DFT results

According to MACE-MPA-0 (machine-learned potential), trigonal Mg₃SSe₂ (P3m1) has a V/N of 25.8 Å³ per atom.

At the optB88-vdW level, orthorhombic AuF₂ (Cmce) shows a V/N of 15.7 Å³ per atom.

According to PBEsol, tetragonal CsRb₂KS₂ (P4̄m2) has a V/N of 37.9 Å³ per atom.

At the PBEsol level, GaAlBAs3 (Imm2) shows a V/N of 19.5 Å³ per atom.

At the optPBE-vdW level, orthorhombic ZrTiNbPd (Cmm2) shows a V/N of 18.1 Å³ per atom.

According to PET-OMat-S (machine-learned potential), tetragonal Ti₂Nb₂N₃ (I4/mmm) has a V/N of 11.5 Å³ per atom.

According to PET-OMat-S (machine-learned potential), D019 WIr₃ has a V/N of 14.7 Å³ per atom. When WIr3 (P63/mmc) is measured, the volume is 14.35 Å³/atom (diffraction).

According to PBEsol, tetragonal Sc₃Co₂Ni (P4/mmm) has a V/N of 14.8 Å³ per atom.